DFT results

compound & space group & system & functional & result & experiment \\
\hline
tetragonal As2 Bi1 Cs1 Zn4 & P4/mmm & -2% uniaxial strain along [001] & HISS & energy relative to the unstrained cell 1.444 meV/atom; uniaxial stress, positive in tension -0.905 GPa & - \\
tetragonal Cl1 Cs2 K1 O1 & P4/mmm & - & DFT (r2SCAN) & hole mass (harmonic mean over directions) 0.941 m_e & - \\
monoclinic ordered Zr$_{0.5}$Ti$_{0.5}$Te$_{2}$ & P2/m & -3% uniaxial strain along [001] & r2SCAN+D3(BJ) & lattice constant a 6.649 Å; lattice constant b 3.913 Å; lattice constant c 6.536 Å; density 6.344 g/cm³; mean distance to the nearest neighbour 2.794 Å; shortest distance from Zr to its first shell of neighbours 2.845 Å & Zr0.5Ti0.5Te2 (P2/m): c = 6.55 Å (X-ray diffraction, on the paper's own axes) \\
hexagonal ordered Na$_{0.5}$Li$_{0.5}$Se & P-6m2 & - & SevenNet-l3i5 (machine-learned potential) & volume 23 Å³/atom & - \\